compound  symmetry  theory  result  experimental value
NbMoO4  Pmn21  PBE  E_form -2.21 eV per atom  -
Al3P3N8  P-6, no. 174  PBEsol  electron band mass 0.46 m_e  -
NiCoAl2  P4/mmm, no. 123  PBE  volume per atom 11.9 Å3/atom  -
SbOBr3  C2/m, no. 12  HSE06  computed energy band gap 0.76 eV  -
WSeTe  Pm, no. 6  PBE+D3(BJ)  W-site bond length averaged over the 8 nearest neighbours 2.707 angstrom  -
TiSrO3  P4mm, no. 99  r²SCAN+rVV10  E_form -3.53 eV per atom  TiSrO3 (perovskite, Pm-3m): formation enthalpy = -1653 kJ/mol (galvanic cell measurements)
Zr6Ni16Ga6Ge  Fm-3m  PBE  volume per atom 13.7 Å3/atom  -
zincblende TaC  -  r²SCAN+D3(BJ)-ATM  incompressibility 240 GPa  TaC (Fm-3m): bulk modulus = 330 GPa (298 K, isothermal)